Simulation summary

Formula & Symmetry & observed & Functional & Atomic volume [Å³ per atom] \\
\hline
Ti₃Mn₄Al & Im3̄m & - & r2SCAN meta-GGA & 13.6 \\
Zn2GaO3(NO3) & Cmc21 & - & r2SCAN+rVV10 & 11.6 \\
HfVO₃ & Pnma & - & r2SCAN+U & 11.1 \\
BiCrBPTe₆ & P1 & - & r2SCAN+rVV10 & 29.2 \\
yttrium monocarbide (YC) & P6̄m2 & - & r2SCAN+rVV10 & 16.3 \\
SnMoN & P3̄ & - & r2SCAN+rVV10 & 19.9 \\
Cu2ZnO2 & P212121 & - & r2SCAN meta-GGA & 13.1 \\
Y₆Sc₃C₂N₆ & P3̄1m & - & r2SCAN+rVV10 & 14.8 \\
In₂N & P3̄m1 & - & r2SCAN meta-GGA & 17.2 \\
Ba₃Rh₈O₁₆ & P4̄m2 & - & r2SCAN meta-GGA & 13.9 \\
CsInZr6F26 & P3m1 & - & r2SCAN+rVV10 & 14.9 \\
Mn5Fe5Si6 & Amm2 & - & r2SCAN meta-GGA & 12.0 \\
PtSiSb₂ & P4/mmm & - & r2SCAN+rVV10 & 22.8 \\
Pd2InF7 & P21/c & - & r2SCAN meta-GGA & 12.9 \\
InSb & R-3m & InSb (F-43m): volume = 33.98 Å³/atom (diffraction) & r2SCAN+rVV10 & 35.0 \\
Sc₂WTe₅ & P1 & - & r2SCAN+rVV10 & 28.5 \\